Q: What does PBEsol give for Sr4Mg3 (I4/mmm)?
A: The atomic volume is 38 Å^3/atom.

Q: What does r2SCAN give for BaNd2CoO5 (Immm)?
A: The atomic volume is 15 Å^3/atom.
In experiments on it, the volume is 14.87 Å³/atom (diffraction).

Q: What does PBEsol give for FePd8 (I4/mmm)?
A: The atomic volume is 14 Å^3/atom.

Task: estimate the LDA result for NaCl-type NpN.
Answer: atomic volume 13 Å^3/atom

Q: What does PBEsol+D3 give for Li4OBrCl (Cmcm)?
A: The atomic volume is 14 Å^3/atom.

Q: What does PBEsol give for Hf8Ni6CuAu (Cm)?
A: The atomic volume is 16 Å^3/atom.

Q: What does PET-MAD-S 1.6 (machine-learned potential) give for Mg4PtPdGe2 (P-6m2)?
A: The atomic volume is 18 Å^3/atom.

Task: estimate the r²SCAN+rVV10 result for BiSbP2S2 (P1).
Answer: atomic volume 27 Å^3/atom